DFT results

| Compound | Symmetry | System | Theory | Remark | Result | measured |
|---|---|---|---|---|---|---|
| 3R-MoSe2 | R3m | under uniaxial strain of +1.5% in the [1-100] direction | rVV10 | - | lowest zone-centre optic mode frequency (negative when imaginary) 156.5 cm⁻¹ | - |
| TlPtTa | F-43m | - | PBEsol | - | lowest zone-centre optic mode frequency (negative when imaginary) 131.2 cm⁻¹; double refraction (ne − no) 0.000 | - |
| TeSe2 | C2/m | under uniaxial strain of +1% in the [001] direction | optB86b-vdW | doubtful: it relaxed to a cell whose proportions differ from the given one's by over 8% | lowest zone-centre optic mode frequency (negative when imaginary) -66.69 cm⁻¹ | - |
| MgCdGe2As4 | I-4 | +2% uniaxial strain along [100], other dimensions held | PET-OMat-S (machine-learned potential) | - | lowest zone-centre optic mode frequency (negative when imaginary) 52.97 cm⁻¹ | - |
| Ti3La4O12 | R-3 | +2.4% (11-20) biaxial strain, out-of-plane dimension fixed | PBEsol | - | lowest zone-centre optic mode frequency (negative when imaginary) 60.36 cm⁻¹; mean clamped-ion dielectric constant 6.029; long-wavelength index of refraction (isotropic average) 2.455 | - |
| InAgTe2O8 | C2/m | - | r2SCAN | - | lowest zone-centre optic mode frequency (negative when imaginary) 51.89 cm⁻¹ | - |
| Cu2ZnSiS2Se2 | C2 | - | HSE06 | - | lowest zone-centre optic mode frequency (negative when imaginary) 72.33 cm⁻¹ | - |
| InLiS2 | R-3m | - | PBEsol | - | lowest zone-centre optic mode frequency (negative when imaginary) 147.3 cm⁻¹; mean clamped-ion dielectric constant 6.867; Tr(κL)/3 at room temperature 2.016 W/(m K); 300 K lattice thermal conductivity (LTC) transverse to the c axis 2.461 W/(m K); lattice thermal conductivity parallel to c (300 K) 1.125 W/(m K); Tr(κL)/3 at room temperature with zero isotopic mass variance 2.021 W/(m K) | InLiS2 (Pna21): thermal conductivity 0.076 W/(cm K), thermal conductivity 7.6 W/(m K) (along c, 300 K) |
| orthorhombic BaSi2 | - | (010) in-plane biaxial strain of -0.8% | r2SCAN | - | lowest zone-centre optic mode frequency (negative when imaginary) 54.21 cm⁻¹ | - |
| 2H-WSe2 | P63/mmc | at 0.5 GPa | r2SCAN+D3(BJ) | - | lowest zone-centre optic mode frequency (negative when imaginary) 24.28 cm⁻¹; Tr(κL)/3 at room temperature 40.72 W/(m K); 300 K lattice thermal conductivity (LTC) transverse to the c axis 59.14 W/(m K); lattice thermal conductivity parallel to c (300 K) 3.877 W/(m K); Tr(κL)/3 at room temperature with zero isotopic mass variance 43.96 W/(m K) | WSe2 (P63/mmc) at ambient pressure: thermal conductivity 40 W/(m K) (in the basal plane, 295 K, time-domain thermoreflectance), thermal conductivity 2.2 W/(m K) (along c, 295 K, time-domain thermoreflectance) |
| Nb3B4 | Immm | (100) in-plane biaxial strain of -1.6% | PBEsol | - | lowest zone-centre optic mode frequency (negative when imaginary) 202.1 cm⁻¹ | - |
| ordered Hf0.6Zr0.4S1.2Se0.8 | P3m1 | under an applied pressure of 2 GPa | r2SCAN+D3(BJ) | - | lowest zone-centre optic mode frequency (negative when imaginary) 17.18 cm⁻¹ | - |
| Mg4Pd2GaAl | P-6m2 | - | SevenNet-l3i5 (machine-learned potential) | - | lowest zone-centre optic mode frequency (negative when imaginary) 54.71 cm⁻¹ | - |
| Ga4NP2As | Cm | (001) in-plane biaxial strain of -1.2% | GFN1-xTB (tight binding) | - | lowest zone-centre optic mode frequency (negative when imaginary) 59.13 cm⁻¹ | - |
| TaTiGe | I4/mmm | - | PET-OMat-S (machine-learned potential) | - | lowest zone-centre optic mode frequency (negative when imaginary) 99.96 cm⁻¹ | - |
| GaTaSeCl4 | C2 | - | rVV10 | - | lowest zone-centre optic mode frequency (negative when imaginary) 26.86 cm⁻¹ | - |
| InScS3 | P2_1/m | fixed ScInSe3 cell | PBEsol | - | lowest zone-centre optic mode frequency (negative when imaginary) 35.44 cm⁻¹; mean clamped-ion dielectric constant 5.972; long-wavelength index of refraction (isotropic average) 2.444 | - |
| C2F6S | P21/m | - | PET-MAD-S 1.6+D3(BJ) (machine-learned potential) | - | lowest zone-centre optic mode frequency (negative when imaginary) 25.75 cm⁻¹ | - |
| ordered IrGa0.75Al0.25 | P4/mmm | - | PBEsol | - | lowest zone-centre optic mode frequency (negative when imaginary) 56.50 cm⁻¹ | - |
| ordered In0.5Ga0.5Sb | P-4m2 | sheared by +3.6% between the [110] and [001] axes | PBEsol | - | lowest zone-centre optic mode frequency (negative when imaginary) 34.13 cm⁻¹ | - |
| ordered Al0.5In0.5P0.25As0.25Sb0.5 | Fmm2 | uniaxial [100] strain of +2%, laterally clamped | PET-OMat-S (machine-learned potential) | - | lowest zone-centre optic mode frequency (negative when imaginary) 59.89 cm⁻¹ | - |
| Ag2Ca3 | P-3m1 | - | PBEsol | - | lowest zone-centre optic mode frequency (negative when imaginary) 65.58 cm⁻¹ | - |
| AlGaZnSeS2Te | P1 | - | PET-OMat-S+D3(BJ) (machine-learned potential) | - | lowest zone-centre optic mode frequency (negative when imaginary) 72.63 cm⁻¹ | - |
| CuCo2Hf | P4/mmm | fixed HfRh2Cu cell | optPBE-vdW | - | lowest zone-centre optic mode frequency (negative when imaginary) 102.4 cm⁻¹ | - |
| ordered Ba0.5Sr0.5PdAs | P-3m1 | - | MACE-MPA-0 (machine-learned potential) | - | lowest zone-centre optic mode frequency (negative when imaginary) 60.24 cm⁻¹ | - |
| NbLaBa2O6 | C2/m | under uniaxial strain of -2% in the [100] direction | HSE06 | - | lowest zone-centre optic mode frequency (negative when imaginary) 65.68 cm⁻¹ | - |
| ordered Mg0.5Zn0.5Se0.5S0.5 | P1 | +2.4% (001) biaxial strain, out-of-plane dimension fixed | r2SCAN | - | lowest zone-centre optic mode frequency (negative when imaginary) 65.39 cm⁻¹; mean clamped-ion dielectric constant 5.165; long-wavelength index of refraction (isotropic average) 2.272 | - |
| Nb2Ta | Cmmm | - | HSE06 | - | lowest zone-centre optic mode frequency (negative when imaginary) 78.63 cm⁻¹ | - |
| Mg2SrP2 | P-3m1 | under uniaxial strain of +1.6% in the [0001] direction | PBEsol | - | lowest zone-centre optic mode frequency (negative when imaginary) 124.5 cm⁻¹; Tr(κL)/3 at room temperature 6.223 W/(m K); 300 K lattice thermal conductivity (LTC) transverse to the c axis 6.684 W/(m K); lattice thermal conductivity parallel to c (300 K) 5.301 W/(m K); Tr(κL)/3 at room temperature with zero isotopic mass variance 6.302 W/(m K) | - |
| In2Bi2SrO7 | R32 | - | r2SCAN | - | lowest zone-centre optic mode frequency (negative when imaginary) -80.20 cm⁻¹; mean clamped-ion dielectric constant 3.683; long-wavelength index of refraction (isotropic average) 1.919; double refraction (ne − no) -0.157 | - |
| Tl2PdCl3Br | Amm2 | -0.8% uniaxial strain along [001] | r2SCAN | - | lowest zone-centre optic mode frequency (negative when imaginary) 32.69 cm⁻¹; mean clamped-ion dielectric constant 3.815; long-wavelength index of refraction (isotropic average) 1.953 | - |
| SnS2 | I4/mmm | - | LDA | - | lowest zone-centre optic mode frequency (negative when imaginary) 23.61 cm⁻¹ | - |